Calculations on trigonal Ge5SnS5Te (P3m1) ((0001)-plane biaxial strain: -3.6%) with r²SCAN+rVV10 (remark: doubtful: it relaxed to a cell whose proportions differ from the given one's by over 8%) yield a V/N of 24.3 A^3/atom. Calculations on orthorhombic CsNa2Bi (Pmmn) with MACE-MPA-0 (machine-learned potential) yield an incompressibility of 11 GPa. With r²SCAN, we obtain for ZnScTlSSe3 (P1) a conduction-band effective mass of 0.58 m0. In the lab, YInO3 (P63cm) at ambient pressure shows a volume of 13.86 Å³/atom (diffraction). Calculations on orthorhombic perovskite yttrium indium oxide (under an applied pressure of 6 GPa) with GGA-PBEsol yield a V/N of 12.4 A^3/atom. With DFT-LDA, we obtain for orthorhombic Li3CoO4 (Cmmm) (remark: not the ground state) a net spin moment of 0.24 μB/atom. With vdW-DF3-opt1, we obtain for ε-iron (remark: without LO-TO splitting) a highest Γ-point phonon frequency of 342 1/cm. Calculations on tetragonal EuAgSF (P4/nmm) with r²SCAN (remark: without LO-TO splitting) yield a highest Γ-point phonon frequency of 298 1/cm. Calculations on monoclinic LaAlSe2 (P2_1/m) with PET-MAD-S 1.6+D3(BJ) (machine-learned potential) yield a V/N of 24.2 A^3/atom. Calculations on orthorhombic Li2PbSSe2 (Cmc2_1) with r²SCAN yield a V/N of 25.6 A^3/atom. With WC, we obtain for tetragonal Bi2O2Se (bismuth oxyselenide) (I4/mmm) (+1% axial strain in the [001] direction) a theoretical band gap E_g of 0.45 eV. With PBEsol+SOC, we obtain for rhombohedral BaAg3Si (R3m) an average DOS within approximately ±0.2 eV of the Fermi level of 0.355 states/eV per atom. Calculations on tetragonal AgGa2Ge (P4/mmm) (in the unit cell of MgGa2Ge) with GGA-PBEsol yield an out-of-plane (c-axis) ρλ product of 7.544 10⁻¹⁶ Ω m². Experimentally, GaN (P63mc) has a volume of 11.52 Å³/atom (diffraction). Calculations on alpha-gallium nitride with PET-MAD-S 1.6 (machine-learned potential) yield a V/N of 11.4 A^3/atom. With GGA-PBEsol, we obtain for tetragonal NbAgIn2 (P4/mmm) a V/N of 18.9 A^3/atom. With DD-r²SCANH, we obtain for tetragonal ordered Mg0.5Zn0.5Cl2 (I-4) a theoretical band gap E_g of 8.49 eV. Calculations on monoclinic Hf3S2Se3Te (Cm) with r²SCAN+D3(BJ) yield a V/N of 25.3 A^3/atom. Calculations on rhombohedral CuSiSbS (R3m) with r²SCAN yield an elastic stiffness c13 of 32.38 GPa, an elastic stiffness c33 of 149.4 GPa, an elastic stiffness c44 of 29.69 GPa, a Poisson's ratio ν_H in the Hill approximation of 0.268, a longitudinal wave speed c_L in a polycrystal of 5.089 km s⁻¹ and a transverse acoustic velocity v_T in polycrystalline form of 2.864 km s⁻¹. With r²SCAN, we obtain for tetragonal V5Cr (P4/mmm) an average DOS within approximately ±0.2 eV of the Fermi level of 1.466 states/eV per atom. With M06-SX, we obtain for Mg4S2SeTe (I-42m) (remark: doubtful) a directional harmonic mean hole mass ⟨1/m_h*⟩⁻¹ of 0.950 m0. With GGA-PBEsol, we obtain for monoclinic AgInSO5 (C2/c) a lowest zone-center optical phonon frequency (negative if imaginary) of -47.72 1/cm, an average ε_∞ of 3.630 and a direction-averaged n(0) of 1.905. In the lab, HgSe (F-43m) shows a band gap of 0.0 eV (zero-gap material). Calculations on cinnabar-type HgSe (P3221) with HSE06+D3(BJ) yield a theoretical band gap E_g of 1.24 eV. Calculations on cubic Rb2VMnF6 (Fm-3m) with GGA-PBEsol yield a Hill-averaged shear modulus G_H of 31.37 GPa, a VRH Young's modulus of 82.35 GPa, an elastic stiffness c11 of 124.7 GPa, an elastic stiffness c12 of 47.41 GPa, an elastic stiffness c44 of 27.28 GPa and a largest atomic spin magnetic moment of 4.268 μB. With GGA-PBEsol, we obtain for monoclinic Sr2Sb2O2S3 (C2/m) an incompressibility of 49 GPa. Calculations on pyrite-type SiN2 (+2% axial strain in the [111] direction) with r²SCAN+D3(BJ) yield a theoretical minimum direct band gap of 6.164 eV. With r²SCAN, we obtain for rhombohedral HgSnF6 (R-3) a ΔE_f of -2.29 eV per atom. With PET-OMAD-S (machine-learned potential), we obtain for monoclinic HgPb2Br4 (C2/m) a Hill-averaged shear modulus G_H of 4.17 GPa, a VRH Young's modulus of 10.68 GPa, a Poisson's ratio ν_H in the Hill approximation of 0.281, a longitudinal wave speed c_L in a polycrystal of 1.521 km s⁻¹, a transverse acoustic velocity v_T in polycrystalline form of 0.840 km s⁻¹ and a θ_D^el of 83.24 K. Calculations on hexagonal Hf4AlC2Te (P-6m2) with MACE-MPA-0 (machine-learned potential) yield a ΔE_f of -0.80 eV per atom. Calculations on hexagonal BaPdAs (P-6m2) with GGA-PBEsol (remark: without LO-TO splitting) yield a highest Γ-point phonon frequency of 209 1/cm. Experimentally, unstrained SiO2 (C2/c) has a volume of 12.71 Å³/atom (diffraction). Calculations on coesite (silica) (C2/c) ((010)-plane biaxial strain: +0.5%) with non-SCC DFTB (tight binding) yield a V/N of 11.1 A^3/atom. Calculations on trigonal TiAs2O6ClF (P3) with SevenNet-l3i5+D3(BJ) (machine-learned potential) yield a ΔE_f of -1.71 eV per atom. Calculations on tetragonal CaNiSn3 (I4mm) with r²SCAN yield a phonon resistivity ρ_ph perpendicular to c at room temperature of 22.99 μΩ-cm, a c-axis electron-phonon resistivity at room temperature of 27.15 μΩ-cm, an e-ph coupling constant of 0.366 and an electron mean free path at room temperature of 9.154 nm. Experimentally, AlPO4 (phase not stated) has a static permittivity of 3 (microwave dielectric ceramic). Calculations on low-cristobalite aluminum phosphate with r²SCAN+D3(BJ)-ATM yield a static dielectric constant ε_0 of 3.9.